Calculated properties

Zr₂H (No. 164) / r2SCAN / incompressibility: 105 GPa
LiCa₂FeN₂ (No. 132) / r2SCAN / ρ_calc: 3.05 g/cm3 / formation energy with respect to competing phases: 41 meV per atom / cohesive energy (E_coh): 4.05 eV/atom / DOS at the Fermi level: 0.15 per eV per atom
CuBr (No. 194) / r²SCAN+rVV10 / magnetic moment: 0.00 μ_B/atom
Li3TaS4 (I-42m) / HSE06 / magnetic moment: 0.00 μ_B/atom
Ca₄MnO₅ (No. 166) / r²SCAN+U / cell volume per atom: 13.2 Å³/atom
Ni7Zn (Fm-3m) / r2SCAN / ρ_calc: 9.20 g/cm3 / formation energy with respect to competing phases: 12 meV per atom / cohesive energy (E_coh): 4.31 eV/atom / DOS at the Fermi level: 0.97 per eV per atom
Pa(BH₄)₄ (No. 121) / r²SCAN+rVV10 / ρ_calc: 3.31 g/cm3 / formation energy with respect to competing phases: 25 meV per atom / cohesive energy (E_coh): 3.48 eV/atom / DOS at the Fermi level: 0.34 per eV per atom; vs experiment: Pa(BH4)4 (phase not stated): density 2.63 g/cm³
VGeSi (P3212) / r2SCAN / ρ_calc: 6.24 g/cm3 / formation energy with respect to competing phases: 109 meV per atom / cohesive energy (E_coh): 4.67 eV/atom / DOS at the Fermi level: 0.44 per eV per atom
SiH₄ (No. 217) / r²SCAN+D4 / theoretical lowest direct bandgap: 7.47 eV
AgF2 (C2/m), no spin / r2SCAN / formation energy from the elements: -1.29 eV/atom; vs experiment: AgF2 (Pbca): formation enthalpy -354 kJ/mol (298.15 K)
RbInH₂ (No. 12) / r2SCAN / magnetic moment: 0.00 μ_B/atom
inverse spinel Mg₂TiO₄ (No. 74) / r²SCAN+U / formation energy from the elements: -3.17 eV/atom; vs experiment: Mg2TiO4 (Fd-3m): formation enthalpy -2164 kJ/mol (298 K)
LaMn₂Ni₃ (No. 191) / r2SCAN / cell volume per atom: 15.8 Å³/atom
Co₂H (No. 58) / PBE / cell volume per atom: 7.9 Å³/atom
Hg₂SI₂ (No. 156) / PBE / ρ_calc: 6.46 g/cm3 / formation energy with respect to competing phases: 102 meV per atom / cohesive energy (E_coh): 1.37 eV/atom
ilmenite-type MnGeO₃ (No. 148) / r²SCAN+U / formation energy from the elements: -2.00 eV/atom
Tl2(OH)Cl (P21/m) / HSE06 / theoretical band gap: 2.72 eV
Fe₉Cr₃O₁₆ (No. 12) / r²SCAN+U / size of the bipolar splitting: 0.43 eV
NiCoCl₄ (No. 74) / r²SCAN+U / largest atomic magnetic moment: 2.68 μB / μ0M: 0.46 T / ferromagnetic stabilization energy relative to the lowest competing magnetic order: 3 meV per magnetic atom
CsMnF₄ (No. 148) / PBE / magnetic moment: 0.67 μ_B/atom
Lu₂PbTe (No. 166), NM calculation / r2SCAN / ρ_calc: 9.83 g/cm3 / cohesive energy (E_coh): 4.42 eV/atom / DOS at the Fermi level: 0.14 per eV per atom
Fe2O3 (C2/m) / HSE06 / magnetic moment: 0.00 μ_B/atom; vs experiment: Fe2O3 (γ (maghemite)): saturation moment per atom 0.478 μB
Mo3Se4 (R-3) / r2SCAN / cell volume per atom: 22.2 Å³/atom; vs experiment: volume 21.06 Å³/atom (diffraction)
LiLaMnTe3 (P6322) / r2SCAN / ρ_calc: 5.37 g/cm3 / cohesive energy (E_coh): 3.79 eV/atom